First-principles data

NbSi3C2Ge2 [Cmm2, no. 35] was studied in PBE, where its mean density of states in a window of roughly ±0.2 eV centred on EF equals 0.425 states/eV per atom. Within SCAN, T2-V5B2Si is found to have a mean density of states in a window of roughly ±0.4 eV centred on EF of 0.428 states/eV per atom. MgFe2O4 [Fd-3m] was studied in PBE+U (remark: not the ground state), where its total magnetic moment per atom equals 1.4 μB per atom. Measurements on MgFe2O4 (Fd-3m) find a saturation moment per atom of 0.157 μB (spinel, extrapolated to 0 K). Within PBEsol, a nanosheet of Hf4S4Te3Se (on the lattice of Ti4S4Te3Se) (remark: doubtful) is found to have a work function φ of 4.5 eV. aluminum nitride [P-6m2, no. 187] was studied in PBE, where its formation energy per atom equals -0.6 eV per atom. Measurements on AlN (wurtzite, P63mc) find a formation enthalpy of -318.4 kJ/mol (300 K). niobium arsenide [P-6m2, no. 187] was studied in PET-OMAD-S (machine-learned potential), where its Voigt–Reuss–Hill shear modulus equals 86.78 GPa, its Hill Young's modulus EH equals 218.7 GPa, its elastic modulus C11 equals 203.2 GPa, its elastic modulus C12 equals 88.55 GPa, its elastic modulus C13 equals 132.3 GPa and its elastic modulus C33 equals 318.3 GPa. nickel oxide [P42/mmc, no. 131] was studied in LDA, where its V/N equals 9 Å³/atom. In the lab, NiO (Fm-3m) shows a volume of 9.08 Å³/atom (diffraction). Within PBE, MgHfN2 [I-42d, no. 122] is found to have a ρ of 6.725 g cm⁻³, an average nearest-neighbor distance of 2.081 Å, a lattice parameter a of 4.850 Å, a c of 9.690 Å and a mean distance between the hafnium site and the 4 closest atoms of 2.062 Å.